Calculated properties

With revM11, we obtain for indium tellurate (In2TeO6) (Cmce) a theoretical band gap Eg of 6.5 eV.
Calculations on ZrTiSn2S8 (C2/m) with HSE06 yield a theoretical band gap Eg of 1.0 eV.
With HSEsol, we obtain for AlB2-type CrB2 (P6/mmm) (+1% biaxial strain in the (0001) plane) (remark: doubtful) a volume of 8 A^3/atom. In experiments on unstrained CrB2 (P6/mmm), the volume is 7.82 Å³/atom (diffraction).
With r2SCAN+rVV10, we obtain for W4SeTe7 (Pm) (+0.8% uniaxial strain along [100]) (remark: doubtful) a hole conductivity effective mass (directional harmonic mean) of 1.212 mₑ.
With r2SCAN, we obtain for Ta6Te (C2/c) an elastic-constant Debye temperature TD of 224.5 K.
Calculations on C6H5BrN2 (P-1) with rVV10 yield an enthalpy of formation of -0.1 eV per atom.
Calculations on Ca3Ga3Si2SbO14 (P321) (-1.5% biaxial strain in the (0001) plane) with HSE06 yield a theoretical band gap Eg of 5.6 eV.
With HSE06, we obtain for ScPb2TaO6 (I4/m) (at 6 GPa) a length of lattice vector a of 5.638 Å, a cell length c of 8.120 Å, a calculated density of 9.474 g/cm3 and an average nearest-neighbor distance of 2.111 Å.
With r2SCAN+rVV10, we obtain for W2TiSe6 (P-6m2) an enthalpy of formation of -0.8 eV per atom.
With r2SCAN, we obtain for calcium titanium oxide (CaTiO3) (I4/m) a volume of 14 A^3/atom. When CaTiO3 (Pnma) is measured, the volume is 11.17 Å³/atom (298 K, diffraction).
With revTPSS, we obtain for Ni3B2 (P4/mbm) (at 6 GPa) a density of electronic states g(E) within roughly 0.2 eV on either side of the Fermi level of 0.620 states/eV per atom.
With PBEsol, we obtain for In3GaAl2As6 (Cm) (+2.4% biaxial strain in the (001) plane) an onset energy of strong light absorption (abs. coeff. 10/μm) of 1.605 eV, a reflectance R at λ = 589 nm of 42.95 %, a refractive index at a wavelength of 589 nm of 4.123, an absorption index k at 589 nm of 1.631, a refractive index at a wavelength of 193 nm of 0.948 and an absorption index k at 193 nm of 2.365.
Calculations on Ga6NP4As (P3m1) with BEEF-vdW yield a min. optical phonon freq. at Γ (imag. as negative) of 34.05 cm^-1.
With r2SCAN, we obtain for La2AgN2O (C2/m) (remark: doubtful) an electron effective mass m* of 0.89 mₑ.
With HSE06, we obtain for Sc2S2Se (Immm) (+1.5% shear strain between [001] and [100]) a theoretical smallest direct gap of 2.619 eV, a hole conductivity effective mass (directional harmonic mean) of 0.342 mₑ, an energy difference ΔE with respect to the unstrained lattice of 0.501 meV per atom and a τ of 0.670 GPa.
With PBEsol, we obtain for ZnGeO3 (Amm2) a bulk modulus B of 99 GPa.